crystal & symmetry & case & method & remark & result & observed \\
\hline
PdH & Fm-3m & +0.8% biaxial strain in the (001) plane & r2SCAN & - & calculated band gap 0.00 eV & unstrained PdH (Fm-3m): band gap = 0 eV (a metal, no gap) \\
Ge4 Mo1 Ni1 & R-3m, #166 & - & PET-OMat-S (machine-learned potential) & - & shear modulus (Hill average) 31.58 GPa; Young's modulus (Hill average) 86.75 GPa; elastic constant C11 139.4 GPa; elastic constant C12 107.3 GPa; elastic constant C13 88.76 GPa; elastic constant C33 182.6 GPa & - \\
Na1 Nb1 O3 & Pna21, #33 & - & GLLB-SC & - & calculated smallest direct gap 4.733 eV & Na1 Nb1 O3 (Pbcm): smallest direct gap = 4.45 eV (295 K, spectroscopic ellipsometry) \\
In1 Lu1 V1 & Fmm2, #42 & +1.5% (010) biaxial strain & PBEsol & - & volume 21.0 Å³ per atom & - \\
Li2ZnOSe & P4/mmm & -1.2% uniaxial strain along [100] & PBE & - & volume 12.8 Å³ per atom & - \\
F2 Lu1 N1 P1 Sb1 & Pm, #6 & +0.8% (010) biaxial strain & PBE & - & energy relative to the unstrained cell 0.774 meV/atom; mean in-plane stress, positive in tension 1.052 GPa & - \\
Co2 Ge1 Pd2 Si1 & P3m1, #156 & - & PET-OMat-S (machine-learned potential) & doubtful: it relaxed to a cell whose proportions differ from the given one's by over 8% & shear modulus (Hill average) 35.54 GPa; Young's modulus (Hill average) 97.53 GPa; elastic constant C11 235.6 GPa; elastic constant C12 163.3 GPa; elastic constant C13 118.7 GPa; elastic constant C33 104.2 GPa & - \\
Li1 Na1 Nb1 S6 Ta1 & R3, #146 & - & PBE & - & volume 20.8 Å³ per atom & - \\
O6 Sn1 W1 Yb1 & P4mm, #99 & pressure: 3 GPa & PBEsol & - & lattice constant a 3.844 Å; lattice constant c 7.964 Å; density 8.065 g/cm³; mean distance to the nearest neighbour 1.971 Å; shortest distance from W to its first shell of neighbours 1.850 Å; longest distance from W to its first shell of neighbours 1.924 Å & - \\
Al3 Ga1 Mg2 O8 & C2/m, #12 & -2.4% (100) biaxial strain, out-of-plane dimension fixed & HSE06@PBE & - & calculated smallest direct gap 5.988 eV & - \\
Ag1 Ru1 & P-6m2, #187 & - & PBEsol & - & density of states within about 0.2 eV of the Fermi level 1.362 states/eV per atom; mean Fermi velocity 3.367 10⁵ m/s & - \\
Ca1 Ge2 S5 Si1 & Cm, #8 & - & PBE & - & density 3.172 g/cm³; mean distance to the nearest neighbour 2.387 Å; lattice constant a 11.96 Å; lattice constant b 5.386 Å; lattice constant c 8.488 Å; β of the conventional cell 134.3 ° & - \\
Hg1 O6 Sn2 Zn1 & R3, #146 & +2.4% (0001) biaxial strain & PBE & doubtful & hole mass (harmonic mean over directions) 3.889 m_e; energy relative to the unstrained cell 12.76 meV/atom & - \\
Ga1 In1 S2 & - & ultrathin sheet & PBEsol & - & lattice constant a 3.702 Å; mean distance to the nearest neighbour 2.430 Å; height between the outermost atoms 4.911 Å & - \\
C1 Cr1 N1 Ti1 & Cm, #8 & +3% (001) biaxial strain & MACE-MPA-0 (machine-learned potential) & - & volume 9.1 Å³ per atom & - \\
Al1 N1 & - & [11-20] axis strained uniaxially by -0.75% & PET-OMat-S (machine-learned potential) & - & energy relative to the unstrained cell 0.620 meV/atom; uniaxial stress, positive in tension -2.495 GPa & - \\
Al2 O3 & C2/m, #12 & lattice parameters set to Ga2O3 values & LDA & - & calculated smallest direct gap 3.481 eV & unstrained Al2 O3 (α, R-3c): band gap = 8.8 eV (300 K) \\
Mo1 P2 & P63/mmc, #194 & - & PBE & - & density 5.277 g/cm³; mean distance to the nearest neighbour 2.252 Å; lattice constant a 3.364 Å; lattice constant c 10.14 Å; mean distance from the Mo site to its 6 nearest neighbours 2.425 Å & - \\
Te2 W1 & - & ultrathin sheet & LDA & - & mean in-plane Young's modulus of the sheet 99.50 N/m & - \\
Hf3ZrCAs3 & Amm2 & - & PBE & - & volume 18.3 Å³ per atom & - \\
Cd1 Mo1 O6 Te1 & - & ultrathin sheet & HSE06@PBE & - & calculated band gap 4.60 eV & - \\
cubic SrTiO3 & Pm-3m & at 10 GPa & PBEsol & - & volume 11.3 Å³ per atom & SrTiO3 (Pm-3m) at ambient pressure: volume = 11.85 Å³/atom (diffraction) \\
Ge4 Si5 Sn1 & R3m, #160 & +1.6% (0001) biaxial strain & PET-OMAD-S (machine-learned potential) & - & volume 22.9 Å³ per atom & - \\
Ta2RuN3 & P-6 & - & PW91 & - & formation energy -0.43 eV per atom & - \\
Ga3 O6 Sc1 & Cm, #8 & pressure: 4 GPa & PBE & - & volume 10.7 Å³ per atom & - \\
NaKNb2O6 & R3 & - & SevenNet-l3i5 (machine-learned potential) & - & elastic constant C44 11.43 GPa; Poisson's ratio (Hill average) 0.402; longitudinal speed of sound in a polycrystal 5.635 km/s; transverse speed of sound in a polycrystal 2.277 km/s; elastic Debye temperature 323.5 K & NaKNb2O6 (alloy, Amm2): Debye temperature = 513.1 K (from elastic constants, ultrasonic interferometry at 2.7-10.8 GPa) \\
α-NaN3 & - & pressure: 3 GPa & PBEsol & - & longest distance from Na to its first shell of neighbours 2.439 Å; change in volume -12.69 % & - \\
Ge2 Si2 Ta1 Zr1 & C2, #5 & - & LDA & - & density of states within about 0.2 eV of the Fermi level 0.259 states/eV per atom & - \\
C4 Ge2 Si5 Sn1 & P3m1, #156 & - & SevenNet-0 (machine-learned potential) & - & bulk modulus 118 GPa & - \\
Co1 Fe2 Pd1 & Cmmm, #65 & - & LDA & - & magnetic moment 1.81 μB per atom & - \\
ZnHgSSe & Pmm2 & -3% biaxial strain in the (001) plane & r2SCAN & - & volume 23.7 Å³ per atom & - \\
TaV3O8 & Cmmm & - & rev-vdW-DF2+U & - & magnetic moment 0.33 μB per atom & - \\